At the DFT-PBEsol level, NbPd5Ag2 (Fmmm) shows a density of states within about 0.4 eV of the Fermi energy of 0.488 states/eV per atom.
According to DFT-PBEsol, YScO3 (Pnma) has a theoretical minimum direct band gap of 4.514 eV.
According to r2SCAN+rVV10, a Pd_Cu center (site 1 of 4) in Al2Cu4Ni (R3m) (25% Pd) has a density of states within about 0.4 eV of the Fermi energy of 0.429 states/eV per atom.
As measured, CuCrS2 (R3m) has an ordered moment of 2.37 μB (for Cr, by neutron diffraction). According to DFT-r2SCAN, copper chromium disulfide (R3m) has a maximum local spin moment of 2.998 Bohr magnetons.
According to HISS, a Cu2Mg(10-10) slab (P6_3/mmc) (12.8 Å film) (remark: doubtful: it includes the strain energy of another functional's geometry) has a surface energy σ of 1.2 J/m2.
As measured, undoped LaAlO3 (R-3c) has a band gap of 5.6 eV (single crystal, optical measurement). According to DFT-HSE06, a Zn_Al center in rhombohedral perovskite LAO (1 in 14) has a theoretical widest gap in the density of states around E_F of 4.934 eV, a theoretical highest occupied to lowest unoccupied eigenvalue gap of 0.379 eV, a net spin magnetic moment per cell of 1 Bohr magnetons and a maximum local spin moment of 0.125 Bohr magnetons.
At the DFT-HSE06 level, a neutral Se-on-Te antisite in MgCd2Se2Te (P3m1) (24-atom cell) shows a theoretical widest gap in the density of states around E_F of 1.422 eV and a theoretical highest occupied to lowest unoccupied eigenvalue gap of 1.422 eV.
According to DFT-HSE06, a neutral C vacancy (site 2 of 6) in Si2C3 (Cm) (50-atom cell) has a theoretical highest occupied to lowest unoccupied eigenvalue gap of 0.578 eV.
According to rev-vdW-DF2, Bi substituting for Te (site 1 of 4) in TiMoTe4 (P-3m1) (1 in 24) has a ΔE_sub of 1.2 eV.
At the DFT-PBEsol level, a NiFeSe4(001) slab (P2_1/c) (11.5 Å film) shows a magnetization M of 0.0 μB/atom.
According to DFT-PBEsol, CrKCs2Br6 (Fm-3m) has a cell length a of 11.11 Å.
According to vdW-DF3-opt2, an InZnPtBa(11-20) slab (R3m) (6.7 Å film) (remark: doubtful: it includes the strain energy of another functional's geometry) has a surface energy σ of 0.8 J/m2.